At the HSE06 hybrid DFT level, Co2 Cs5 O7 in Cmce, orthorhombic shows a volume of 24.1 Å³ per atom.
At the DFT (PBE) level, half-Heusler YPdSb in F$\bar{4}$3m, cubic shows a density of 7.31 g/cm³, an energy above competing phases of -144 meV/atom and a cohesive energy of 4.66 eV/atom.
According to r2SCAN meta-GGA, Ge3 Li1 Mn8 in Imm2, orthorhombic has a largest atomic moment of 3.78 μB, a magnetisation of 0.34 T, a size of the spin polarisation at Fermi level of 57 % and a lead of parallel spins over the best other order of -166.1 meV per magnetic atom.
At the DFT (PBE) level, Ge6 Mg1 Mn6 in P6/mmm, hexagonal shows a largest atomic moment of 2.07 μB, a magnetisation of 0.76 T, a size of the spin polarisation at Fermi level of 35 % and a lead of parallel spins over the best other order of 3 meV per magnetic atom. As measured, Ge6 Mg1 Mn6 (P6/mmm) has an ordered moment of 2.02 μB (for Mn, 1.4 K, neutron powder diffraction) and a saturation moment per atom of 0.9385 μB (polycrystal, in a saturating field, 5 K, magnetisation at 9 T).
According to r2SCAN+U, Co1 La1 O2 in R$\bar{3}$m, rhombohedral has a formation energy of -2.50 eV per atom.
According to DFT (PBE), B4 Ni3 Ru1 Tm1 in Pmn2$_1$, orthorhombic has a formation energy of -0.46 eV per atom.
At the HSE06+D3 level, Cu2 O4 Pd1 Tl1 in I4/mmm, tetragonal shows a computed least direct gap of 1.45 eV and a density of 8.26 g/cm³.
According to r2SCAN+rVV10, Hf1 O6 Sc1 Ta1 in P4$_2$nm, tetragonal has a formation energy of -3.61 eV per atom.